Compound	Theory	Remark	Highest phonon wavenumber at q = 0 (without LO–TO splitting) [cm-1]	lab value
gallium(III) phosphide (GaP)	revPBE	without LO-TO splitting	347	highest zone-centre phonon 366 cm⁻¹ (300 K, infrared reflectivity)